compound; symmetry; case; functional; remark; result; expt.
bismite (bismuth oxide); -; on the r2SCAN structure; PBEsol-1/2; -; calculated least direct gap 4.07 eV; Bi2O3 (β, tetragonal, P-421c): band gap = 2.58 eV
rock salt barium sulfide; Fm-3m; -; BLYP; -; lattice constant a 6.536 Å; a = 6.384 Å
Co2SiO4; Pnma; -; rev-vdW-DF2; -; energy of formation -1.62 eV/atom; formation enthalpy = -2.19 eV/atom (single crystal, 298 K)
CdSb; Pbca; on the r2SCAN+rVV10 structure; r²SCAN+rVV10 with independent particles and HSE06's gap; at long wavelengths; "refractive index 4.33; birefringence 0.216"; refractive index = 4.5 (at 3000 nm, least principal value, quoted from Zavetova)
alamosite (lead metasilicate); -; -; HSEsol; -; calculated band gap 4.16 eV; -
Tl3AsSe3 (thallium arsenic selenide); R3m; -; RPBE, Reuss's bound, as under hydrostatic pressure; it relaxed far from the starting structure; bulk modulus 2 GPa; -
NbFeSb; F-43m; -; r²SCAN+D3; -; "isotropic shear modulus 92.7 GPa; isotropic Young's modulus 238 GPa; isotropic Poisson's ratio 0.286; elastic constant C11 355 GPa; elastic constant C12 101 GPa; elastic constant C13 101 GPa"; -
Dy-211 (BaDy2CuO5); -; -; revPBE; -; energy of formation -2.53 eV/atom; -
HfPtSn; F-43m; -; hybrid DFT (HSE06); -; energy of formation -1.16 eV/atom; -
Ca4GdO(BO3)3; Cm; -; PBE+D3; -; electronic permittivity 3.26; -
TeCl4; C2/c; -; MS2; -; "lattice constant a 17.694 Å; lattice constant b 10.775 Å; lattice constant c 15.862 Å; cell angle β 116.65 degrees"; -
ottemannite tin sesquisulfide; -; -; rVV10; -; volume 24.5 Å³/atom; volume = 23.28 Å³/atom (diffraction)